C16 Zr2Ni: calculated and measured properties

C66: calculated: revTPSS 12.8 GPa; PBEsol 9.9 GPa; optB88-vdW 6.4 GPa; rVV10 9.7 GPa; PBE+D3 10.2 GPa; r2SCAN 4.9 GPa; vdW-DF-cx 9.8 GPa; BEEF-vdW 7.7 GPa; vdW-DF2 5.5 GPa; LDA 11.3 GPa; optB86b-vdW 8.7 GPa; BLYP 2.6 GPa; MS2 8.4 GPa; PBE 7.4 GPa | lab: 9.66 GPa (single crystal, 293 K)
C12: calculated: PBE+D3 131 GPa; PBEsol 133 GPa; vdW-DF2 115 GPa; vdW-DF3-opt2 130 GPa; RPBE 119 GPa; revTPSS 135 GPa; MS2 136 GPa; revPBE+D3 131 GPa; LAK 135 GPa; PBE 125 GPa; BLYP 117 GPa; BEEF-vdW 123 GPa; LDA 140 GPa; r²SCAN+rVV10 138 GPa | lab: 128.2 GPa (single crystal, 293 K); 134 GPa (CuAl2 (C16) type)
Transverse speed of sound: calculated: LAK 1.53 km/s; revTPSS 1.87 km/s; r²SCAN+rVV10 1.59 km/s; vdW-DF3-opt2 1.72 km/s; PBEsol 1.79 km/s; PBE 1.65 km/s; BLYP 1.36 km/s; LDA 1.84 km/s; BEEF-vdW 1.64 km/s; r2SCAN 1.56 km/s; vdW-DF2 1.5 km/s; r²SCAN+D3 1.58 km/s; r²SCAN+D4 1.57 km/s; MS2 1.78 km/s | lab: 1.801 km/s (tetragonal CuAl2-type, 300 K, ultrasonic sound velocity)